{"formula": "WPd2", "sg": "Immm", "xc": "PBEsol", "incompressibility [GPa]": 271}
{"formula": "AlCd2AgTe4", "sg": "I-42m, No. 121", "case": "at p = 4.5 GPa", "xc": "r2SCAN", "ΔV/V_0 [%]": -8.149}
{"formula": "Sr2ScSbO6", "sg": "C2/m", "xc": "SevenNet-l3i5 (machine-learned potential)", "incompressibility [GPa]": 139}
{"formula": "Ni2Cr", "sg": "P6_3/mmc, No. 194", "case": "in the CrRh2 lattice", "xc": "PBEsol", "remark": "without LO-TO splitting", "highest phonon wavenumber at q = 0 (without LO–TO splitting) [cm-1]": 231}
{"formula": "Y4InAl", "sg": "P-6m2", "xc": "r2SCAN", "mass per unit volume [g/cm^3]": 4.995, "average nearest-neighbour interatomic distance [angstrom]": 3.151, "lattice constant a [angstrom]": 5.320, "lattice constant c [angstrom]": 6.748, "mean distance between the Y site and its first-shell neighbors [angstrom]": 3.431}
{"formula": "SnLi2Na2O4", "sg": "C2/m, No. 12", "case": "under uniaxial strain of +3% in the [100] direction, other dimensions fixed", "xc": "r2SCAN+D3(BJ)", "calculated direct band gap [eV]": 2.700}
{"formula": "HfGe", "sg": "Pnma", "xc": "r2SCAN", "formation energy [eV atom⁻¹]": -0.69}
{"formula": "Al2MgGeN4", "sg": "I-42m, No. 121", "xc": "PET-OMat-S (machine-learned potential)", "lowest zone-centre optic mode frequency (negative when imaginary) [cm-1]": 277.2}
{"formula": "AuAsSe", "sg": "Cm", "xc": "TM", "N(E) within ~0.2 eV of E_F [states/eV per atom]": 0.307}
{"formula": "Ac3LiNa2Sb3H3", "sg": "R32, No. 155", "xc": "PBEsol", "cell volume per atom [Å3/atom]": 21.9}
{"formula": "PtVS3Se", "sg": "P3m1, No. 156", "xc": "r2SCAN+D3(BJ)", "incompressibility [GPa]": 42}
{"formula": "ordered Cs0.5Rb0.5NaTiO3", "sg": "Amm2, No. 38", "xc": "HSE06", "calculated band gap [eV]": 5.29}
{"formula": "ordered CsSnP0.5Sb0.5", "sg": "P3m1, No. 156", "xc": "PBEsol", "cell volume per atom [Å3/atom]": 36.3}
{"formula": "MoSi2-type Ti2Pd", "sg": "I4/mmm", "case": "-3% biaxial strain in the (100) plane", "xc": "HSE06", "cell volume per atom [Å3/atom]": 15.3, "experiment": "unstrained Ti2Pd (I4/mmm): volume = 16.00 Å³/atom (diffraction)"}
{"formula": "Pt2WCr", "sg": "C2/m, No. 12", "xc": "r2SCAN", "N(E) within ~0.4 eV of E_F [states/eV per atom]": 0.802, "spin polarisation in the vicinity of the Fermi level [%]": 27.48, "maximum local spin moment [μB]": 3.044}
{"formula": "ordered MnSe0.125Te0.875", "sg": "P3m1, No. 156", "xc": "PET-OMat-S (machine-learned potential)", "remark": "not the ground state; without LO-TO splitting", "highest phonon wavenumber at q = 0 (without LO–TO splitting) [cm-1]": 213}
{"formula": "In4AlN2As3", "sg": "R3m", "case": "on the lattice of Ga4AlN2As3", "xc": "PBEsol", "N(E) within ~0.2 eV of E_F [states/eV per atom]": 0.162}
{"formula": "CdIn2SnN4", "sg": "I-42m", "xc": "PET-OMat-S (machine-learned potential)", "incompressibility [GPa]": 117}
{"formula": "ordered Mg0.5Zn0.5O", "sg": "P4/mmm, No. 123", "case": "-0.5% uniaxial deformation along [110]", "xc": "r2SCANh", "calculated band gap [eV]": 3.26, "experiment": "Mg0.5Zn0.5O (alloy): band gap = 4.5 eV (film)"}
{"formula": "Ru4Al3In9", "sg": "P1", "xc": "PBEsol", "incompressibility [GPa]": 100}
{"formula": "ordered Ti2CoAl0.5Ga2.5", "sg": "I4mm, No. 107", "xc": "PET-OMat-S (machine-learned potential)", "formation energy [eV atom⁻¹]": -0.42}
{"formula": "Ca2MgF6", "sg": "P-31m, No. 162", "case": "-3% uniaxial deformation along [0001]", "xc": "r2SCAN", "remark": "without LO-TO splitting", "highest phonon wavenumber at q = 0 (without LO–TO splitting) [cm-1]": 441}
{"formula": "YPd2Sn", "sg": "Fm-3m", "xc": "r2SCAN", "cell volume per atom [Å3/atom]": 19.2, "experiment": "volume = 18.81 Å³/atom (diffraction)"}
{"formula": "B3N2P", "sg": "P3m1", "xc": "MACE-MPA-0 (machine-learned potential)", "lowest zone-centre optic mode frequency (negative when imaginary) [cm-1]": 249.7}